## Ga2AlBSb4 (Cm)
DFT (LDA) results
volume: 25.1 Å³ per atom

## In2Sr (No. 194), under uniaxial strain of +1% in the [1-100] direction
PET-OMAD-S (machine-learned potential) results
volume: 28.8 Å³ per atom

## Mn6AuGaC2 (P4/mmm)
DFT (PBE) results
volume: 11.9 Å³ per atom

## BaB6 (No. 221), (110) biaxial strain, ε = -1.2%
PET-OMAD-S+D3(BJ) (machine-learned potential) results
volume: 10.5 Å³ per atom
measured: unstrained BaB6 (Pm-3m): volume 11.11 Å³/atom (diffraction)

## AuCs2PBr6 (No. 123)
DFT (PBEsol) results
volume: 30.4 Å³ per atom

## InHF2 (No. 123), (001) biaxial strain, ε = -1.5%
DFT (PBE) results
volume: 16.3 Å³ per atom

## La2O2Se (No. 164)
PET-OMat-S (machine-learned potential) results
volume: 20.9 Å³ per atom
measured: volume 20.44 Å³/atom (diffraction)

## SnSiO4 (No. 47), 20 GPa
rigid-ion Morse (force field) results
volume: 9.5 Å³ per atom

## Zn2MgO3 (No. 156), (0001) biaxial strain, ε = +0.75%
PET-OMat-S (machine-learned potential) results
volume: 12.4 Å³ per atom

## AlGaInN3 (No. 156), (0001) biaxial strain, ε = -1.5%
MACE-MPA-0 (machine-learned potential) results
volume: 12.3 Å³ per atom

## Au2BrI (No. 38), (010) biaxial strain, ε = +1%
PBE+D3(BJ) results
volume: 28.5 Å³ per atom

## CuNd2O4 (No. 139), under uniaxial strain of +3% in the [100] direction
PET-OMat-S (machine-learned potential) results
volume: 14.0 Å³ per atom
measured: unstrained CuNd2O4 (I4/mmm): volume 13.57 Å³/atom (293 K, diffraction)